Computed values

Formula & Space group & System & Theory & Remark & Result & experimental value \\
\hline
Ga2NP & Pmc21 & (110) surface, 15.2 Å film & v2-sregTM & - & E$_{vac}$ − E$_{CBM}$ 4.2 eV & - \\
ordered Zr$_{0.25}$Ti$_{0.75}$AuIn$_{2}$ & I4/mmm, No. 139 & - & SOGGA & - & volume per atom 19 A^3/atom & - \\
AlC$_{2}$MgV$_{4}$ & P$\bar{6}$m2, No. 187 & Tl substitutional on Al (Tl$_{Al}$), 1 in every 4 substituted & DFT (PBEsol) & - & substitution energy 1.2 eV & - \\
ordered Ta$_{1.5}$Nb$_{0.5}$Mo & P4/mmm, No. 123 & - & r²SCAN+SOC & - & density of states within about 0.2 eV of the Fermi energy 0.931 states/eV per atom & - \\
B2 ScZn(110) slab & Pm$\bar{3}$m, No. 221 & slab thickness = 14.0 Å & r²SCAN+rVV10 & - & density of states within about 0.2 eV of the Fermi energy 0.966 states/eV per atom & - \\
ordered Ta$_{0.5}$Nb$_{0.5}$Ge$_{2}$ & C2/m, No. 12 & - & HSE06 hybrid DFT & - & density of states within about 0.2 eV of the Fermi energy 0.243 states/eV per atom & - \\
Au$_{2}$Cu$_{3}$Zn$_{3}$ & Pmmm, No. 47 & - & r2SCAN meta-GGA & - & density of states within about 0.4 eV of the Fermi energy 0.262 states/eV per atom & - \\
strontium zinc oxide (SrZnO$_{2}$) & Pnma, No. 62 & - & DFT (PBEsol) & - & computed E$_{gap}$ 2.2 eV & SrZnO2 (Pnma): band gap = 3.95 eV (nanostructure, optical absorption edge) \\
BeCdSnSiP4 & I-4 & - & HSE06 hybrid DFT & - & volume per atom 21 A^3/atom & - \\
Ti4MnRh3 & P4/mmm & (110) surface, 6.3 Å film & HSE06 hybrid DFT & - & electron work function 4.4 eV & - \\
ordered CsRhSe$_{1.5}$S$_{0.5}$ & Cm, No. 8 & - & DFT-LDA & doubtful: it includes the strain energy of another functional's geometry & alloy formation enthalpy from the R$\bar{3}$m parent compounds CsRhSe$_{2}$ and CsRhS$_{2}$ 8.270 meV atom⁻¹ & - \\
Ag$_{2}$CdS$_{2}$Se$_{2}$Sn & Fmm2, No. 42 & As substitutional on S (As$_{S}$), 1 in every 8 substituted & r2SCAN meta-GGA & - & substitution energy 1.5 eV & - \\
diamond (carbon) & - & Ni substitutional (Ni$_{C}$), 1 in every 54 substituted & r2SCAN meta-GGA & - & substitution energy 7.6 eV & - \\
ZrSiO4 & I41/amd & Li substituting for Zr, 1 in 6 & MS2 & - & net spin magnetization integrated over the cell 3 μ_B; maximum spin magnetic moment on a single atom 0.319 μ_B & - \\
ordered Hf$_{0.8}$Ti$_{0.2}$S$_{0.2}$Se$_{1.8}$ & Cm, No. 8 & - & r²SCAN+D3(BJ) & - & hole conductivity effective mass (directional harmonic mean) 0.256 m₀ & - \\
CuNiSiZn$_{2}$ & P2/m, No. 10 & - & HSE06 hybrid DFT & doubtful & density of states within about 0.4 eV of the Fermi energy 0.195 states/eV per atom & - \\